First-principles data

- Ti3VPt2Si3 in P3m1: rMS-RPBEl computed Eg 0.00 eV
- YIn2Ga2N5 in Immm: HSE06 hybrid DFT computed Eg 1.63 eV
- double perovskite La2LiO6Ta, applied [100]–[010] shear of +1.2%: r2SCAN+SOC computed Eg 4.46 eV
- SSeSnZn in P3m1, No. 156, +2% (0001) biaxial strain: LAK computed Eg 1.25 eV
- rhombohedral AlBiO3: MS-PBEl computed Eg 3.17 eV
- Ba3SiO in Pm-3m, on the lattice of Sr3SiO: GGA-PBEsol computed Eg 0.00 eV; vs lab value: unstrained Ba3SiO (orthorhombic inverse perovskite, Pnma): band gap 0.62 eV (ceramic, 300 K, diffuse reflectance)
- CdMg2SnTe4 in C2/m, No. 12: HSE06 hybrid DFT computed Eg 0.00 eV
- Al4La2Li3Mg in P-4m2, No. 115, in the unit cell of MgLa2Zn3Al4: r2SCAN meta-GGA computed Eg 0.00 eV
- NbO11PbTaV2 in R3m, No. 160, +2% (0001) biaxial strain: DD-PBE0 computed Eg 4.12 eV
- cubic SrSnO3 in Pm-3m, +3% biaxial strain in the (111) plane: HSE03 computed Eg 2.26 eV; vs lab value: unstrained SrSnO3 (Pnma): band gap 4.16 eV
- ClH3K2Pd in Amm2, No. 38: PBEsol+DMFT computed Eg 2.92 eV
- AgNi3SbSn2 in Cm, No. 8, +1.5% (100) biaxial strain: r2SCAN+rVV10 computed Eg 0.00 eV